{"formula": "alpha-RuI3", "sg": "R-3, #148", "case": "2D sheet, 2 monolayers", "xc": "optB88-vdW", "near-Fermi-level density of states (DOS, window half-width ≈ 0.2 eV) [states/eV per atom]": 1.391}
{"formula": "Ti3Nb3Ge4", "sg": "Amm2, #38", "case": "neutral Ge-site vacancy (V_Ge) (site 2 of 3), 40-atom supercell, referenced to the pure elements", "xc": "r²SCAN", "formation enthalpy [eV]": 2.98}
{"formula": "ordered Hg0.2Zn0.8Te (11-20) surface", "sg": "R3m, #160", "case": "8.7 Å thick layer", "xc": "r²SCAN", "ionisation energy [eV]": 5.40}
{"formula": "ScNiNO", "sg": "Pmmm, #47", "xc": "PBEsol+DMFT", "maximum PM-phase persistent d-shell moment [μ_B]": 1.839, "highest instantaneous on-site magnetic moment of the d electrons [μ_B]": 1.892}
{"formula": "ordered Ta2Ge0.5Si0.5 (101) surface", "sg": "P4/mcc, #124", "case": "7.9 Å thick layer", "xc": "r2SCAN+SOC", "theoretical bandgap energy [eV]": 0.00}
{"formula": "Mg2Ni4C", "sg": "I41/amd", "case": "(001) surface, 11.2 Å film", "xc": "GGA-PBEsol", "near-Fermi-level density of states (DOS, window half-width ≈ 0.2 eV) [states/eV per atom]": 0.734}
{"formula": "Sb4STe5", "sg": "Cm", "case": "sheet, 1 layer", "xc": "SevenNet-0+D3(BJ) (machine-learned potential)", "cleavage energy [J m-2]": 0.42}
{"formula": "Pb4SnSSe4", "sg": "C2/m", "case": "(010) surface, 4.3 Å film", "xc": "r²SCAN", "E_vac − E_CBM [eV]": 3.15}
{"formula": "CsRbPdH4", "sg": "I-4m2, #119", "xc": "RPA@r2SCAN", "enthalpy of mixing ΔH_mix from the I4/mmm end members Rb2PdH4 and Cs2PdH4 [meV/atom]": 8.781}
{"formula": "La2Rh4NiAs3", "sg": "C222", "xc": "GGA-PBEsol", "remark": "doubtful: it relaxed to a cell whose proportions differ from the given one's by over 8%", "near-Fermi-level density of states (DOS, window half-width ≈ 0.4 eV) [states/eV per atom]": 0.803, "spin polarisation near the Fermi level [%]": -4.95, "largest local magnetic moment (spin contribution) [μ_B]": 0.220}
{"formula": "CrP", "sg": "C2/c, #15", "xc": "r²SCAN", "a-axis lattice constant [Å]": 3.007, "length of lattice vector b [Å]": 7.953, "lattice parameter c [Å]": 3.909, "crystal density [g/cc]": 5.896, "avg. NN distance r_NN [Å]": 2.244, "mean nearest-neighbour (NN) distance of phosphorus for a coordination number of 9 [Å]": 2.403, "observed": "CrP (Pnma): density 5.49 g/cm³ (X-ray)"}
{"formula": "L12 TiAl3", "sg": "Pm-3m", "xc": "r2SCAN+SOC", "near-Fermi-level density of states (DOS, window half-width ≈ 0.4 eV) [states/eV per atom]": 0.525}
{"formula": "Y2ZnMnO6", "sg": "C2/m, #12", "case": "Sb dopant on a Mn site (Sb_Mn), 1 out of 4", "xc": "DD-PBE0", "theoretical maximum bandgap in the neighbourhood of the Fermi energy [eV]": 2.278, "theoretical gap between the highest occupied and lowest unoccupied levels [eV]": 2.278, "net μ_spin per cell [μ_B]": 10, "largest local magnetic moment (spin contribution) [μ_B]": 3.416}
{"formula": "AgInTiS3 (010) surface", "sg": "Cmcm, #63", "case": "7.6 Å thick layer", "xc": "r²SCAN", "surface energy [J m-2]": 0.47}
{"formula": "L12 Pd3Sn", "case": "Y dopant on a Sn site (Y_Sn), 1 out of 8", "xc": "r²SCAN", "substitutional energy [eV]": -1.42}
{"formula": "Mg4AlTaO8", "sg": "F-43m, #216", "case": "W dopant on a Ta site (W_Ta), 1 out of 4", "xc": "r²SCAN", "net μ_spin per cell [μ_B]": 1}
{"formula": "AgCuGa2Te3Se", "sg": "P1, #1", "xc": "r²SCAN", "average volume per atom [A^3/atom]": 27.5}
{"formula": "AuPO4", "sg": "C2/c", "xc": "r²SCAN", "electron effective mass m* [m0]": 6.98}
{"formula": "Hf4TiC2N3 (001) surface", "sg": "Immm, #71", "case": "7.9 Å thick layer", "xc": "HSE", "theoretical bandgap energy [eV]": 0.00}
{"formula": "LaNiSiN", "sg": "P4/nmm, #129", "xc": "HSE", "theoretical bandgap energy [eV]": 0.00}
{"formula": "SrIrNiZn", "sg": "R3m, #160", "case": "neutral Ni interstitial (Ni_i), 32-site supercell", "xc": "r2SCAN+rVV10", "near-Fermi-level density of states (DOS, window half-width ≈ 0.4 eV) [states/eV per atom]": 0.632}
{"formula": "RbKSe5 (010) surface", "sg": "Cm, #8", "case": "8.4 Å thick layer", "xc": "HSE", "ionisation energy [eV]": 4.67}
{"formula": "3R-ScCuO2 (11-20) surface", "case": "6.4 Å thick layer", "xc": "HSE", "theoretical bandgap energy [eV]": 3.58, "observed": "bulk ScCuO2 (3-layer polytype, R-3m): optical gap 3.88 eV (powder, UV-vis absorption spectra)"}
{"formula": "ordered In0.6Al0.4P (100) surface", "sg": "C2, #5", "case": "9.0 Å thick layer", "xc": "HSE", "surface energy [J m-2]": 1.53}
{"formula": "GaAl5P3As3", "sg": "Pm, #6", "case": "neutral P interstitial (P_i), 24-atom supercell, referenced to the pure elements", "xc": "r²SCAN", "formation enthalpy [eV]": 3.67}
{"formula": "C15 TiCr2", "case": "Lu dopant on a Ti site (Lu_Ti), 1 out of 8", "xc": "GGA-PBEsol", "near-Fermi-level density of states (DOS, window half-width ≈ 0.4 eV) [states/eV per atom]": 0.757}
{"formula": "HfTa5Mo4 (110) surface", "sg": "P4/mmm, #123", "case": "6.8 Å thick layer", "xc": "GGA-PBEsol", "surface energy [J m-2]": 2.77}
{"formula": "TaNb2O6 (001) surface", "sg": "P42/mnm, #136", "case": "8.7 Å thick layer", "xc": "SevenNet-0 (machine-learned potential)", "surface energy [J m-2]": 0.98}
{"formula": "SrAlO3", "sg": "Pm-3m, #221", "xc": "GGA-PBEsol", "Voigt-Reuss-Hill Poisson ratio ν_VRH": 0.296, "polycrystalline longitudinal sound velocity [km/s]": 7.297, "v_t (polycrystal) [km/s]": 3.928, "elastic Debye temperature θ_D [K]": 589.4}
{"formula": "Co3PtPd2", "sg": "P3m1, #156", "xc": "r2SCAN+rVV10", "near-Fermi-level density of states (DOS, window half-width ≈ 0.4 eV) [states/eV per atom]": 0.910, "spin polarisation near the Fermi level [%]": -65.53, "largest local magnetic moment (spin contribution) [μ_B]": 2.147}
{"formula": "Ag2GeS2Se", "sg": "Cmc21, #36", "xc": "PET-OMat-S (machine-learned potential)", "arithmetic mean of the Voigt and Reuss shear moduli [GPa]": 15.04, "VRH Young's modulus [GPa]": 40.92, "Voigt-Reuss-Hill Poisson ratio ν_VRH": 0.360, "polycrystalline longitudinal sound velocity [km/s]": 3.733, "v_t (polycrystal) [km/s]": 1.744, "elastic Debye temperature θ_D [K]": 202.3}
{"formula": "Ru3CoAl4", "sg": "I4/mmm", "case": "(100) surface, 4.2 Å film", "xc": "r²SCAN", "near-Fermi-level density of states (DOS, window half-width ≈ 0.2 eV) [states/eV per atom]": 0.685, "spin polarisation near the Fermi level [%]": -16.84, "largest local magnetic moment (spin contribution) [μ_B]": 1.711}